First-principles data

Q: What does r2SCAN+rVV10 give for C14H16CoO9 (P-1)?
A: The formation energy is -0.54 eV per atom.

Task: estimate the r2SCAN meta-GGA result for UFe5Si3 (P4/mmm).
Answer: formation energy -0.31 eV per atom

Task: estimate the PBE0 result for C15 CePt2.
Answer: formation energy -1.25 eV per atom

Q: What does revTPSS give for HoNiSb (F-43m)?
A: The formation energy is -0.92 eV per atom.

Q: What does r2SCAN+U give for DyVO3 (P2_1/c)?
A: The formation energy is -3.31 eV per atom.

Task: estimate the r2SCAN+rVV10, corrected for spin-orbit coupling result for C15 RbBi2.
Answer: formation energy -0.41 eV per atom

Q: What does revTPSS give for Mg3Sb2 (P-3m1)?
A: The formation energy is -0.41 eV per atom.
As measured, Mg3Sb2 (P-3m1) has a formation enthalpy of -68.1 kcal/mol, or -0.591 eV/atom.

Task: estimate the r2SCAN meta-GGA result for Rb2BiMg3F12 (R-3m).
Answer: formation energy -3.18 eV per atom

Q: What does r2SCAN meta-GGA give for Sm5Tl3 (I4/mcm)?
A: The formation energy is -0.46 eV per atom.

Q: What does r2SCAN+rVV10 give for YSbTe (P4/nmm)?
A: The formation energy is -1.31 eV per atom.

Task: estimate the r2SCAN+rVV10 result for PrSbTe (P4/nmm).
Answer: formation energy -1.40 eV per atom

Task: estimate the r2SCAN+rVV10 result for Ba5Bi3 (P6_3/mcm).
Answer: formation energy -1.16 eV per atom

Q: What does PBE0 give for B33 HfPt (Cmcm)?
A: The formation energy is -1.27 eV per atom.
Measurements on it find a formation enthalpy of -1.171 eV/atom (experimental value quoted from Gachon et al.).

Q: What does r2SCAN+rVV10 give for Sr5BiP2 (I4/mcm)?
A: The formation energy is -1.22 eV per atom.

Task: estimate the PBE0 result for V5Si3 (I4/mcm).
Answer: formation energy -0.69 eV per atom
In the lab, V5Si3 (I4/mcm) shows a formation enthalpy of -403.2 kJ/mol, or -0.5224 eV/atom (298 K).

Task: estimate the HSE06+D3 result for β-FeSe (P4/nmm) (remark: D3 may have made this false; it relaxed far from the starting structure).
Answer: formation energy -0.65 eV per atom
In experiments on it, the formation enthalpy is -75.3 kJ/mol (298 K).